tetragonal ordered Cs0.5K0.5HI2 (I422) (at a pressure of 1 GPa) was studied in r2SCAN, where its lowest ω_opt(Γ) (< 0 if imaginary) equals 18.13 cm^-1.

hexagonal Ag3CaGa2 (P6/mmm) was studied in PBEsol, where its lowest ω_opt(Γ) (< 0 if imaginary) equals 46.45 cm^-1.

Within r2SCAN, CuO (R3m) is found to have a lowest ω_opt(Γ) (< 0 if imaginary) of 55.85 cm^-1.

Within N12, cubic RuTa2Ti (F-43m) (at a pressure of 9 GPa) is found to have a lowest ω_opt(Γ) (< 0 if imaginary) of 178.7 cm^-1.

Within r2SCAN+D3(BJ), orthorhombic Mo2S8TaV (Pmm2) (+4.5% [010]/[100] shear strain) is found to have a lowest ω_opt(Γ) (< 0 if imaginary) of 22.95 cm^-1.

Within SevenNet-0+D3(BJ) (machine-learned potential), dehydroxylated pyrophyllite (Al2Si4O11) (P-1) (+2.25% biaxial strain in the (001) plane, other dimensions held) is found to have a lowest ω_opt(Γ) (< 0 if imaginary) of 83.03 cm^-1.

GaAlN2 (R3m) was studied in r2SCAN, where its lowest ω_opt(Γ) (< 0 if imaginary) equals 117.7 cm^-1, its average ε∞ equals 4.802, its long-wavelength index of refraction (isotropic average) equals 2.191 and its optical birefringence (extraordinary minus ordinary) equals -0.006. When Al0.5Ga0.5N (alloy, P63mc) is measured, the electronic permittivity is 4.4 (film, in the basal plane, infrared ellipsometry).

cubic IrMgNiSc (F-43m) was studied in vdW-DF-cx, where its lowest ω_opt(Γ) (< 0 if imaginary) equals 142.8 cm^-1.